DFT results

Au2In3 (P-3m1), Ag substituting for Au, 16.7% Ag
functional: r2SCAN
length of lattice vector a: 4.583 Å
c: 6.387 Å
mean dopant-site bond length (CN = 11): 3.103 Å
per-atom volume change ΔV/V0: -0.032 %

alpha-cristobalite GeO2 (0 0 1), 5.4 Å thin film
functional: HSE06
calculated min. direct gap: 3.945 eV
measured: bulk GeO2 (rutile, P42/mnm): band gap 4.68 eV

IrCu3 (1 0 0) (P4/nmm), 8.0 Å thin film
functional: LDA
remark: doubtful: it includes the strain energy of another functional's geometry
surface energy σ: 2.65 J/m²

ZrMo2Se4Te2 (Cm)
functional: r2SCAN+D3(BJ)
average spacing between adjacent layers: 6.733 Å

Pt4CuSn (C2/m), (100) surface, 6.6 Å film
functional: HSE06
density of states within about 0.2 eV of the Fermi energy: 0.418 states/eV per atom

Al2Cu (P21/m), (010) surface, 7.0 Å film
functional: PBEsol
vacuum work function: 4.17 eV

YAlSi (1 1 0) (I4_1md), 7.2 Å thin film
functional: HSEsol
vacuum work function: 3.93 eV

VMo4 (0 1 0) (C2/m), 4.4 Å thin film
functional: HSEsol+SOC
density of states within about 0.2 eV of the Fermi energy: 0.815 states/eV per atom

TiCo3 (1 0 0) (I4/mmm), 7.1 Å thin film
functional: PBEsol
density of states within about 0.2 eV of the Fermi energy: 1.364 states/eV per atom
degree of spin polarisation around EF: -56.95 %
maximum spin magnetic moment on a single atom: 1.649 Bohr magnetons

MgCdZnTe3 (Imm2), (010) surface, 4.5 Å film
functional: r2SCAN+rVV10
ionization potential: 5.75 eV

BaCuP2O7 (P-1)
functional: HSE12
remark: doubtful
calculated largest spacing between adjacent energy levels near the Fermi level: 4.995 eV

MgMnZn6 (0 1 0) (Amm2), 4.1 Å thin film
functional: AM05
calculated bandgap energy: 0.00 eV

HfCrSi (Pnma), (010) surface, 5.1 Å film
functional: PBEsol
remark: doubtful
surface energy σ: 2.75 J/m²

NbNi2Al3 (P4/mmm)
functional: WC
volume per atom: 13.4 A^3/atom

NiNb2S4Se2 (C2/m), sheet, 1-layer
functional: HSE03
density of states within about 0.2 eV of the Fermi energy: 0.149 states/eV per atom

SnO2 (Fd-3m), (001) surface, 4.5 Å film
functional: LDA
CBM depth below vacuum: 5.20 eV
measured: SnO2 (P42/mnm): electron affinity 4.8 eV

TiS2 (I4_1/amd)
functional: PBE0-1/3
calculated largest spacing between adjacent energy levels near the Fermi level: 1.340 eV
calculated energy of the lowest unoccupied state relative to the highest occupied state: 1.340 eV
measured: TiS2 (CdI2 type, P-3m1): band gap 0.3 eV (single crystal)

Ru4Co3NiAl8 (I4/mmm)
functional: PBEsol
volume per atom: 12.4 A^3/atom

Y3NiGa3Sn2 (P-62m)
functional: PBEsol+DMFT
max. long-lived d moment (PM state): 0.096 Bohr magnetons
largest equal-time local magnetic moment of any d shell: 1.002 Bohr magnetons
mass enhancement m*/m: 1.093

Y2Zn2Al (P4/mbm), (100) surface, 13.8 Å film
functional: BLYP
density of states within about 0.2 eV of the Fermi energy: 0.968 states/eV per atom

Co3Ni2 (10-11) (R-3m), 8.5 Å thin film
functional: EAM (force field)
surface energy σ: 2.17 J/m²

Ruddlesden-Popper Sr2TiO4, Cu_Ti, 1/5 substitution
functional: r2SCANh
calculated largest spacing between adjacent energy levels near the Fermi level: 1.675 eV
calculated energy of the lowest unoccupied state relative to the highest occupied state: 0.726 eV
net spin magnetisation per cell: 1 Bohr magnetons
maximum spin magnetic moment on a single atom: 0.359 Bohr magnetons
measured: undoped Sr2TiO4 (Ruddlesden-Popper n=1 layered perovskite, tetragonal, I4/mmm): band gap 3.33 eV (powder, UV-Vis diffuse reflectance)

Hf2PdNiSi2 (R3m)
functional: PBEsol
volume per atom: 16.9 A^3/atom

KSnF3 (R-3), (10-11) surface, 16.0 Å film
functional: HISS
CBM depth below vacuum: 1.00 eV

Ca2NiZn7 (C222), Au_Zn (site 2 of 5), 1/21 substitution
functional: PBEsol+DMFT
max. long-lived d moment (PM state): 0.059 Bohr magnetons
largest equal-time local magnetic moment of any d shell: 0.870 Bohr magnetons

YFe4Si2 (1 0 0) (P4_2/mnm), 7.0 Å thin film
functional: HSE06
density of states within about 0.2 eV of the Fermi energy: 0.434 states/eV per atom
degree of spin polarisation around EF: 8.18 %
maximum spin magnetic moment on a single atom: 2.970 Bohr magnetons

KZnP, (11-20) film, roughly 10 angstroms thick, using the ordered phase's crystallographic axes, outermost potassium atoms replaced by rubidium
functional: HISS
calculated bandgap energy: 2.03 eV

TiNb3C2P2 (11-20) (P3m1), 4.9 Å thin film
functional: PBEsol
calculated bandgap energy: 0.00 eV

Ti3AuH3 (Pm-3n), neutral Ti-on-Au antisite, 28-atom cell, from the pure elements
functional: vdW-DF
remark: doubtful: it includes the strain energy of another functional's geometry
formation energy: 1.63 eV

CuCoCl3Br (P1)
functional: HSE06
maximum spin magnetic moment on a single atom: 2.611 Bohr magnetons

Mg4RhGa (I4/mcm), neutral Ga vacancy, 24-atom cell, from the pure elements
functional: PBEsol
formation energy: 1.62 eV

TiCuAl (Amm2)
functional: GAM
density of states within about 0.4 eV of the Fermi energy: 0.951 states/eV per atom
degree of spin polarisation around EF: -1.62 %
maximum spin magnetic moment on a single atom: 0.681 Bohr magnetons